First-principles data

tetragonal InGa₇(BF₄)₈ (space group No. 121) was studied in r²SCAN, where its V/N equals 16 Å³/atom. Within r²SCANh, tetragonal Zn₃₂O₁₅Se₁₆S (space group No. 82) is found to have a V/N of 17 Å³/atom. monoclinic InAl₂N₃ (space group No. 8) was studied in r²SCAN+rVV10, where its V/N equals 12 Å³/atom. Within r²SCAN, Sc2Tc2C3 (space group C2/m) is found to have a V/N of 13 Å³/atom. orthorhombic LaPdIn₄ (space group No. 63) was studied in r²SCAN+rVV10, where its V/N equals 24 Å³/atom. Within r²SCAN, durangite (NaAl(AsO₄)F) is found to have a V/N of 11 Å³/atom. Experimentally, it has a volume of 10.93 Å³/atom (diffraction). tetragonal AlNbO₄ (space group No. 109) was studied in r²SCAN, where its V/N equals 10 Å³/atom. Sr3IrZn3 (space group Cmcm) was studied in r²SCAN+rVV10, where its V/N equals 25 Å³/atom. Within r²SCAN, Sc6S5 (space group C2/m) is found to have a V/N of 19 Å³/atom. monoclinic Ag₈In₈AsTe₁₅ (space group No. 5) was studied in HSEsol, where its V/N equals 32 Å³/atom. Within r²SCAN, tetragonal ZrMn₄Al₈ (space group No. 139) is found to have a V/N of 15 Å³/atom. Within r²SCAN+rVV10, rhombohedral KGdTe₂ (space group No. 166) is found to have a V/N of 36 Å³/atom. As measured, it has a volume of 35.66 Å³/atom (diffraction). Within r²SCAN+rVV10, rhombohedral Bi₂GaSe₄ (space group No. 166) is found to have a V/N of 26 Å³/atom. triclinic Mn₁₃Ge₂ (space group No. 2) was studied in r²SCAN+rVV10, where its V/N equals 14 Å³/atom. Within HSE, Rb2KYF6 (space group P21/c) is found to have a V/N of 20 Å³/atom. Within HSE, tetragonal Pb₂SnO₄ (space group No. 135) is found to have a V/N of 18 Å³/atom. CaGa4 (space group I4/mmm) was studied in r²SCAN+rVV10, where its V/N equals 20 Å³/atom. monoclinic Sr₂₃CuSn₄O₃₂ (space group No. 10) was studied in r²SCANh, where its V/N equals 17 Å³/atom. Within r²SCAN, orthorhombic Co₅Au₃ (space group No. 65) is found to have a V/N of 14 Å³/atom. cubic Ta₃Au₂N (space group No. 213) was studied in r²SCAN, where its V/N equals 15 Å³/atom. Within r²SCANh, ScGa7Al24N32 (space group Cm) is found to have a V/N of 11 Å³/atom. Within r²SCAN+rVV10, rhombohedral Zn₃BeS₄ (space group No. 160) is found to have a V/N of 18 Å³/atom. Within r²SCAN, titanite-type CaAlSiO₄F is found to have a V/N of 11 Å³/atom. Measurements on it find a volume of 10.76 Å³/atom (diffraction). hexagonal Eu₃Pt₁₃B₂ (space group No. 191) was studied in r²SCAN+rVV10, where its V/N equals 17 Å³/atom. trigonal In₂SeS (space group No. 156) was studied in r²SCAN+rVV10, where its V/N equals 32 Å³/atom. Within r²SCAN, orthorhombic Sr₃Co₂O₇ (space group No. 68) is found to have a V/N of 12 Å³/atom. rhombohedral Zr₂PtAl₃ (space group No. 166) was studied in r²SCAN, where its V/N equals 17 Å³/atom. Within r²SCAN+rVV10, tetragonal SrV₄O₉ (space group No. 85) is found to have a V/N of 13 Å³/atom. In experiments on SrV4O9 (P4/n), the volume is 13.19 Å³/atom (diffraction). Within r²SCAN, TaFeSi (space group Pnma) is found to have a V/N of 14 Å³/atom. tetragonal Mn₅Co₃ (space group No. 123) was studied in r²SCAN, where its V/N equals 12 Å³/atom. triclinic Pd₄Te₃Cl₄ (space group No. 2) was studied in HSE06+D3, where its V/N equals 23 Å³/atom. Within r²SCAN, tetragonal Zr₄Au₃ (space group No. 139) is found to have a V/N of 20 Å³/atom.